First-principles data

Q: What does DFT (PBE) give for Al₂InGaN₂As₂ in No. 35?
A: The formation energy is -0.27 eV atom⁻¹.

Q: What does DFT (PBE) give for PdNiGeSi in No. 31?
A: The lowest zone-center optical phonon frequency (negative if imaginary) is 93.97 cm^-1.

Task: estimate the GFN1-xTB (tight binding) result for Si in C2/m.
Answer: average volume per atom 22.9 Å3/atom
As measured, Si (Fd-3m) has a volume of 20.02 Å³/atom (298 K, diffraction).

Q: What does DFT (r2SCAN) give for Ga3Al2P3As2 in Cm (remark: doubtful: it includes the strain energy of another functional's geometry)?
A: The formation energy is -0.56 eV atom⁻¹.

Task: estimate the DFT (r2SCAN) result for the (110) surface of MnFePtNi in P4mm (7.6 Å film).
Answer: density of states within about 0.2 eV of the Fermi energy 0.608 states/eV per atom, spin polarization around the Fermi energy -37.89 % and highest spin moment of any atom 4.157 μ_B

Q: What does HSE06@PBE give for the (11-20) surface of YAlO3 in R-3c (8.0 Å film)?
A: The calculated Eg (direct) is 5.532 eV.

Task: estimate the DFT-LDA result for a neutral vacancy on the Ga sublattice in InGaO₃ in No. 161 (relative to the pure elements, supercell of 40 atoms) (remark: doubtful: it includes the strain energy of another functional's geometry).
Answer: formation enthalpy 9.21 eV

Q: What does DFT (PBEsol) give for C49 ZrSi₂?
A: The density of states within about 0.4 eV of the Fermi energy is 0.246 states/eV per atom.

Task: estimate the r2SCAN+D3(BJ)-ATM result for the (110) surface of rutile GeO2 in P42/mnm (15.7 Å film).
Answer: E_surf 1.37 J/m2

Task: estimate the DFT (PBE) result for a neutral Sb vacancy in K3TaSb2O9 in P-3m1 (30-atom cell, from the pure elements) (remark: doubtful: it includes the strain energy of another functional's geometry).
Answer: formation enthalpy 10.83 eV

Task: estimate the DFT (PBEsol) result for the (101) surface of InTe in I4/mcm (8.1 Å film).
Answer: CBM depth below vacuum 4.07 eV

Q: What does hybrid DFT (HSE06) give for a nanosheet of ordered MoS₁.₅Se₀.₅ (remark: doubtful)?
A: The ionization potential is 5.97 eV.

Q: What does WC give for a substitutional Se impurity at the I site (4-fold site) in hexagonal BaI₂ (16.7% Se-doped)?
A: The total spin magnetic moment of the cell is 1 μ_B and the highest spin moment of any atom is 0.456 μ_B.

Q: What does DFT (PBE) give for ordered Sn₀.₅Si₂.₅C(010) surface in No. 8 (7.1 Å thin film)?
A: The average distance from each atom to its closest neighbor is 2.013 angstrom, the slab thickness between the outermost nuclei is 6.642 angstrom and the minimum atomic pair distance r_min is 1.810 angstrom.

Q: What does DFT (PBE) give for the (110) surface of Fe2CoAg in Pmmm (4.3 Å film)?
A: The average distance from each atom to its closest neighbor is 2.416 angstrom, the slab thickness between the outermost nuclei is 3.047 angstrom and the minimum atomic pair distance r_min is 2.306 angstrom.

Task: estimate the DFT (PBEsol) result for GaB₃Sb₄ in No. 215 (remark: doubtful: the k-mesh, or the interpolation on it, may be too coarse).
Answer: isotropic shear modulus μ (Hill approximation) 51.44 GPa, Hill Young's modulus EH 128.9 GPa, elastic stiffness coefficient c11 142.8 GPa, elastic stiffness coefficient c12 58.99 GPa, elastic stiffness coefficient c44 58.99 GPa and VRH Poisson's ratio 0.253

Task: estimate the HSE06@PBE result for ordered InSe₀.₅S₀.₅ in No. 31.
Answer: calculated Eg (direct) 1.940 eV

Task: estimate the DFT (PBEsol) result for Ga substituting for Co in Co3PdSi4 in R3 (1 in 12).
Answer: unit-cell edge length a 6.385 angstrom, unit cell dimension c 7.953 angstrom, mean dopant-site bond length (CN = 13) 2.642 angstrom and atomic volume change ΔΩ/Ω0 2.475 %

Q: What does DFT (r2SCAN) give for a substitutional Cl impurity at the Te site in ordered CdSe₀.₇₅Te₀.₂₅ in No. 123 (on 1 of 4 sublattice sites)?
A: The unit-cell edge length a is 4.090 angstrom, the unit cell dimension c is 11.53 angstrom, the mean dopant-site bond length (CN = 6) is 2.933 angstrom and the atomic volume change ΔΩ/Ω0 is -1.142 %.

Task: estimate the DFT (PBEsol) result for the (11-20) surface of TaNbC2 in P-6m2 (4.5 Å film).
Answer: density of states within about 0.2 eV of the Fermi energy 0.634 states/eV per atom

Q: What does r2SCAN+rVV10 give for Bi substituting for Sn in alpha-SnO in P4/nmm (1 in 16) (remark: doubtful: it includes the strain energy of another functional's geometry)?
A: The energy of substitution is 1.52 eV.

Task: estimate the DFT (PBEsol) result for TiMo₃CN(010) surface in No. 44 (6.4 Å thin film).
Answer: average distance from each atom to its closest neighbor 2.035 angstrom, slab thickness between the outermost nuclei 4.551 angstrom and minimum atomic pair distance r_min 1.985 angstrom

Task: estimate the DFT (PBE) result for ordered Mg₀.₅Cd₀.₅S(110) surface in No. 123 (8.0 Å thin film).
Answer: ionization potential 4.69 eV

Task: estimate the PET-MAD-S 1.6+D3(BJ) (machine-learned potential) result for a nanosheet of α-MgCl₂ in No. 166 (4-layer).
Answer: cleavage energy Ecl 0.22 J/m2

Task: estimate the DFT (PBE) result for a neutral vacancy on the Ti sublattice in TiTaNbC₃ in No. 107 (relative to the pure elements, supercell of 30 atoms) (remark: doubtful: it includes the strain energy of another functional's geometry).
Answer: formation enthalpy 5.72 eV

Q: What does DFT (PBE) give for a neutral vacancy on the S sublattice in a sheet of NbS₂ (supercell size: 36 atoms, chemical potential limit: Nb-rich)?
A: The formation enthalpy is -0.39 eV.

Q: What does DFT (PBE) give for the (010) surface of AlTaO4 in Pbcn (11.3 Å film)?
A: The CBM depth below vacuum is 3.68 eV.

Q: What does DFT (PBE) give for P substituting for Se (next to 3 Nb) in NbWS2Se2 in P3m1 (1 in 8)?
A: The density of states within about 0.4 eV of the Fermi energy is 0.409 states/eV per atom.

Task: estimate the DFT (PBE) result for W substituting for Mo in double perovskite Ba2FeMoO6 in Fm-3m (1 in 4).
Answer: unit-cell edge length a 8.147 angstrom, mean dopant-site bond length (CN = 6) 1.953 angstrom and atomic volume change ΔΩ/Ω0 0.287 %

Task: estimate the r2SCAN+rVV10 result for a neutral N vacancy (next to 3 Ga and 1 In) in InGaAlN3 in P3m1 (24-atom cell) (remark: doubtful).
Answer: total spin magnetic moment of the cell 0.125 μ_B and highest spin moment of any atom 0.015 μ_B

Task: estimate the DFT (PBEsol) result for Ag8SO3 in F-43m.
Answer: electron effective mass 0.45 m0

Task: estimate the optB88-vdW result for a sheet of TiZrNTe2 in R3m (3 layers) (remark: doubtful).
Answer: vacuum work function 3.92 eV